DFT results

* ScInAl2N4 [C2/m]: LDA computed smallest direct gap 2.014 eV
* Cu2HgGeS3Se [Cm]: r2SCAN+SOC computed smallest direct gap 0.250 eV
* NaLiZnSe2 [C2/m], (001) surface, 7.9 Å thick film: HSE06 computed smallest direct gap 2.763 eV
* CdSbO2Cl [P21/m], (010) surface, 10.0 Å thick film: HSE06 computed smallest direct gap 3.593 eV
* calcium nitride hydride [Fd-3m]: HSE12s computed smallest direct gap 2.445 eV
* InAlP2 [I-42d], (110) surface, 4.0 Å film: GW (G₀W₀@r2SCAN) computed smallest direct gap 3.857 eV; vs experiment: Al0.5In0.5P (alloy, F-43m): smallest direct gap 2.69 eV (film, 5 K)
* CsGaBiH [P3m1]: HSE06 computed smallest direct gap 0.397 eV, hole effective mass (harmonic mean over directions) 0.059 m₀
* SnGeS3 [P21/c], 2D sheet, 2 ML: HSE06@PBE computed smallest direct gap 2.382 eV; vs experiment: bulk SnGeS3 (P21/c): band gap 2.23 eV
* ordered AgTe0.5S1.5 [Cc]: PBEsol+D3 computed smallest direct gap 1.318 eV
* ordered Rb0.5Li0.5Cl [Cmcm]: HSE06 computed smallest direct gap 6.516 eV
* ordered GeS0.5Se0.5 [P21/c]: LDA computed smallest direct gap 0.931 eV; vs experiment: GeS0.5Se0.5 (alloy, Pnma): smallest direct gap 1.38 eV (polarised absorption and photoreflectance)
* CuAsTe3 [Cmc21], (100) surface, 8.5 Å film: HSE06 computed smallest direct gap 0.823 eV
* CoAsO4 [Imma], (110) surface, 8.0 Å thick film: HSE12 computed smallest direct gap 4.335 eV
* RbSr2BiO5 [Immm], (100) surface, 6.3 Å thick film: PBEsol computed smallest direct gap 0.917 eV
* RbGaPH [P3m1]: HSE06 computed smallest direct gap 2.499 eV
* LaBiO2Se [P21/m], (010) surface, 4.1 Å film: HSEsol+SOC computed smallest direct gap 2.998 eV